Task: estimate the DFT-HSE06 result for VInO₃ in R3̄.
Answer: ΔHf -2.16 eV atom⁻¹

Task: estimate the revTPSS result for In₄C₂SSe in I4̄ (remark: doubtful: it includes the strain energy of another functional's geometry).
Answer: ΔHf 0.18 eV atom⁻¹

Q: What does DFT-PBEsol give for TaZr₂W₂Mo in Amm2?
A: The ΔHf is 0.07 eV atom⁻¹.

Task: estimate the SCAN result for In₃Sb₂ in P3̄m1.
Answer: ΔHf -0.04 eV atom⁻¹

Q: What does DFT-r2SCAN give for LiK₂BiBr₆ in R3?
A: The ΔHf is -1.59 eV atom⁻¹.

Task: estimate the PBEsol+SOC result for Ba2ZnPb in Fm-3m.
Answer: ΔHf -0.44 eV atom⁻¹

Q: What does RPA@r2SCAN give for MgGa2SnO6 in R3?
A: The ΔHf is -2.24 eV atom⁻¹.

Task: estimate the r2SCAN+D4 result for CsClF₂ in R3̄m.
Answer: ΔHf -1.85 eV atom⁻¹

Task: estimate the optPBE-vdW result for ScPtSn in P6₃mc.
Answer: ΔHf -0.93 eV atom⁻¹

Q: What does PET-OMat-S (machine-learned potential) give for CsBiIn₂Br₆ in R3?
A: The ΔHf is -1.08 eV atom⁻¹.

Q: What does DFT (LDA) give for Ga₅P₄As in R3m?
A: The ΔHf is -0.40 eV atom⁻¹.

Q: What does DFT-PBEsol give for PbAsO₂I in Cmcm?
A: The ΔHf is -1.08 eV atom⁻¹.

Task: estimate the DFT-PBEsol result for SrLa₂ in I4/mmm.
Answer: ΔHf 0.08 eV atom⁻¹

Q: What does TM give for MgAgP in P4/nmm?
A: The ΔHf is -0.29 eV atom⁻¹.

Task: estimate the DFT (LDA) result for CsSnGaF₆ in P1.
Answer: ΔHf -2.72 eV atom⁻¹

Q: What does SOGGA11 give for Ti₂NbIn in P4/mmm?
A: The ΔHf is -0.16 eV atom⁻¹.

Task: estimate the BEEF-vdW result for Ni₂CuAl in I4̄m2.
Answer: ΔHf -0.33 eV atom⁻¹
Measurements on Ni2CuAl (alloy, Pm-3m) find a formation enthalpy of -155.6 kJ/mol (high-temperature direct reaction calorimetry).

Task: estimate the DFT-HSE06 result for WC-type HfS (remark: doubtful: it includes the strain energy of another functional's geometry).
Answer: ΔHf -1.68 eV atom⁻¹

Task: estimate the DFT-HSE06 result for SrAuZn3 in I4mm.
Answer: ΔHf -0.36 eV atom⁻¹

Q: What does DFT-r2SCAN give for RhPt₂Al₂ in P3̄m1?
A: The ΔHf is -0.94 eV atom⁻¹.

Q: What does PET-OMAD-S (machine-learned potential) give for KLiMg₂As₂ in P4mm?
A: The ΔHf is -0.62 eV atom⁻¹.

Q: What does r2SCAN+D4 give for Zn3CdIn2P2N8 in P1 (remark: doubtful: it includes the strain energy of another functional's geometry)?
A: The ΔHf is -0.44 eV atom⁻¹.

Q: What does RPA@r2SCAN give for BaCaSe2 in P63/mmc?
A: The ΔHf is -2.28 eV atom⁻¹.

Task: estimate the DFT-PBEsol result for KIrS₂ in R3̄m.
Answer: ΔHf -0.47 eV atom⁻¹

Task: estimate the optB88-vdW result for SnZn₃Se₃Te in R3m (remark: doubtful: it includes the strain energy of another functional's geometry).
Answer: ΔHf -0.48 eV atom⁻¹

Q: What does DFT-r2SCAN give for Ta₄TiC₂N₃ in P3m1?
A: The ΔHf is -0.97 eV atom⁻¹.

Q: What does LAK give for ReAlGe in P4/nmm (remark: doubtful: it includes the strain energy of another functional's geometry)?
A: The ΔHf is -0.23 eV atom⁻¹.

Q: What does SevenNet-0 (machine-learned potential) give for CsLaTi₂O₆ in C2/m?
A: The ΔHf is -3.01 eV atom⁻¹.

Q: What does DFT-HSE06 give for BaSrCu₂As₂ in P3̄m1?
A: The ΔHf is -0.93 eV atom⁻¹.

Task: estimate the DFT-r2SCAN result for HfAu₂Zn in P4/mmm.
Answer: ΔHf -0.39 eV atom⁻¹

Task: estimate the DFT-r2SCAN result for BaPb3Ga4O10 in P1.
Answer: ΔHf -1.85 eV atom⁻¹

Task: estimate the mBEEF result for KCaI₂Br in Cmcm.
Answer: ΔHf -2.01 eV atom⁻¹